{"compound": "zinc monosulfide", "space_group": "R3m", "system": "+1.5% biaxial strain in the (0001) plane", "method": "DFT-r2SCAN", "remark": "without LO-TO splitting", "highest phonon wavenumber at q = 0 (without LO–TO splitting) [cm⁻¹]": 335, "observed": "unstrained ZnS (F-43m): highest zone-centre phonon 277 cm⁻¹ (Raman scattering at room temperature)"}
{"compound": "CoAuBi3", "space_group": "P21/m", "system": "-1% biaxial strain in the (001) plane", "method": "optB88-vdW", "density of electronic states g(E) within roughly 0.2 eV on either side of the Fermi level [states/eV per atom]": 0.595}
{"compound": "Au1 Ca1 Te3 Y1", "space_group": "Cmcm", "method": "DFT-r2SCAN", "electron band mass [m0]": 0.54}
{"compound": "B2 Mo1 Sc1", "space_group": "Amm2", "method": "N12", "theoretical Eg [eV]": 0.0}
{"compound": "ordered ZnSe₀.₇₅Te₀.₂₅", "space_group": "Cm", "method": "DFT-PBEsol", "orientationally averaged effective hole mass (harmonic average) [m0]": 0.238, "GH [GPa]": 26.53, "VRH Young's modulus [GPa]": 69.34, "maximum phonon frequency at Γ (simulation cell) [cm⁻¹]": 215.4, "Poisson's ratio νH in the Hill approximation": 0.307, "longitudinal wave speed cL in a polycrystal [km/s]": 4.169}
{"compound": "Ag2 Cu1", "space_group": "I4/mcm", "method": "DFT-PBEsol", "softest optical mode frequency at q = 0 (negative if unstable) [cm⁻¹]": 61.55}
{"compound": "Au5 Sc1", "space_group": "F4̄3m", "method": "MS1", "density of electronic states g(E) within roughly 0.2 eV on either side of the Fermi level [states/eV per atom]": 0.525}
{"compound": "Cd5 S2 Se2 Te1", "space_group": "R3m", "method": "PET-MAD-S 1.6 (machine-learned potential)", "elastic stiffness constant C44 [GPa]": 31.13, "Poisson's ratio νH in the Hill approximation": 0.314, "longitudinal wave speed cL in a polycrystal [km/s]": 3.962, "transverse acoustic velocity vT in polycrystalline form [km/s]": 2.065, "Debye temperature ΘD from the average sound velocity [K]": 242.8}
{"compound": "Ba4ZnCuO6", "space_group": "C2/m", "method": "DFT-PBEsol", "GH [GPa]": 36.83, "VRH Young's modulus [GPa]": 96.71, "largest local spin magnetic moment μ_spin [μB]": 0.490, "Poisson's ratio νH in the Hill approximation": 0.313, "longitudinal wave speed cL in a polycrystal [km/s]": 4.618, "transverse acoustic velocity vT in polycrystalline form [km/s]": 2.409}
{"compound": "Al1 Cu1 Ir2", "space_group": "P4mm", "method": "RPA@r2SCAN", "ΔHf [eV per atom]": -0.2}
{"compound": "CrCo4", "space_group": "I4/m", "method": "mBEEF", "remark": "doubtful", "density of electronic states g(E) within roughly 0.4 eV on either side of the Fermi level [states/eV per atom]": 0.846, "spin polarization near the Fermi level [%]": -46.16, "largest local spin magnetic moment μ_spin [μB]": 2.650}
{"compound": "strontium orthovanadate", "space_group": "R3̄m", "method": "DFT-r2SCAN", "ΔHf [eV per atom]": -3.1}
{"compound": "Cu2 O2 Sr1", "space_group": "I4₁/amd", "system": "-2% uniaxial strain along [001]", "method": "DFT-r2SCAN", "static dielectric constant": 15}
{"compound": "S5 Se1 Sn2 Zr1", "space_group": "Cm", "method": "r2SCAN+rVV10", "volume [Å3/atom]": 24}
{"compound": "Mo1 S1 Te1", "space_group": "F4̄3m", "method": "DFT-PBEsol", "remark": "without LO-TO splitting", "highest phonon wavenumber at q = 0 (without LO–TO splitting) [cm⁻¹]": 429}
{"compound": "Hf1 N6 Ta5", "space_group": "P6̄m2", "system": "on the lattice of HfZr5N6", "method": "HISS", "theoretical Eg [eV]": 0.0}
{"compound": "Cd1 Ga1 Zr4", "space_group": "I422", "system": "+2% uniaxial strain along [110], other dimensions held", "method": "DFT-HSE06", "theoretical Eg [eV]": 0.0}
{"compound": "Au2 Cu1 Ta4", "space_group": "Cmmm", "system": "on the lattice of Ta4CuNi2", "method": "EAM (force field)", "remark": "without LO-TO splitting", "highest phonon wavenumber at q = 0 (without LO–TO splitting) [cm⁻¹]": 334}
{"compound": "Cl1 H1 K1 Na1 O1", "space_group": "Pm", "method": "DFT-PBEsol", "electron band mass [m0]": 0.44}
{"compound": "bismuth vanadium tetraoxide", "space_group": "C2/m", "system": "on the lattice of InVO4", "method": "DFT-r2SCAN", "remark": "without LO-TO splitting", "highest phonon wavenumber at q = 0 (without LO–TO splitting) [cm⁻¹]": 950, "observed": "unstrained BiVO4 (C2/c): highest zone-centre phonon 831 cm⁻¹ (295 K, Raman scattering)"}
{"compound": "Ba1 Ge1 Mn1", "space_group": "P4/nmm", "system": "-3% biaxial strain in the (100) plane, other dimensions held", "method": "DFT-PBEsol", "net magnetization [μB/atom]": 0.7}
{"compound": "Ge4 Ni1 Pd4 Pt1 Ru2", "space_group": "I4̄2m", "method": "vdW-DF3-opt1", "density of electronic states g(E) within roughly 0.4 eV on either side of the Fermi level [states/eV per atom]": 0.759}
{"compound": "Co1 Ge1 Ir1 Ti1", "space_group": "I4̄m2", "system": "-1% uniaxial strain along [001]", "method": "DFT-r2SCAN", "remark": "without LO-TO splitting", "highest phonon wavenumber at q = 0 (without LO–TO splitting) [cm⁻¹]": 295}
{"compound": "Hf1 Ni1 P1", "space_group": "P6̄m2", "method": "HISS", "theoretical Eg [eV]": 0.0}
{"compound": "Mg1 Pd2 Zr1", "space_group": "Fm3̄m", "method": "DFT-HSE06", "softest optical mode frequency at q = 0 (negative if unstable) [cm⁻¹]": 84.49}
{"compound": "Ba1 O6 Pt1 S1", "space_group": "P312", "method": "r2SCAN+D3(BJ)", "remark": "without LO-TO splitting", "highest phonon wavenumber at q = 0 (without LO–TO splitting) [cm⁻¹]": 749}
{"compound": "InAlN2", "space_group": "R-3m", "system": "+1.6% biaxial strain in the (11-20) plane, other dimensions held", "method": "DFT-HSE06", "theoretical Eg [eV]": 2.8, "observed": "Al0.5In0.5N (alloy, wurtzite, P63mc): optical gap 2.56 eV (film, sputtered on sapphire, degenerate n-type 10^20-10^21 cm-3, Burstein-Moss shifted)"}
{"compound": "Na2CdSnBr6", "space_group": "R3", "method": "PBEsol+D3(BJ)", "theoretical min. direct gap [eV]": 2.420}
{"compound": "F6 He2 Sr1 Ti1", "space_group": "Fm3̄m", "system": "on the lattice of CaHe2TiF6", "method": "r2SCAN+D3(BJ)", "theoretical min. direct gap [eV]": 5.827}
{"compound": "La2Al2Se3S", "space_group": "Cm", "method": "DFT-r2SCAN", "electron band mass [m0]": 0.45}
{"compound": "Ba1 Pt1 Sn1 Zn2", "space_group": "I4mm", "method": "PET-OMat-S (machine-learned potential)", "ΔHf [eV per atom]": -0.5}
{"compound": "Cd4 Cu1", "space_group": "I4/mmm", "method": "PET-OMat-S (machine-learned potential)", "remark": "without LO-TO splitting", "highest phonon wavenumber at q = 0 (without LO–TO splitting) [cm⁻¹]": 148}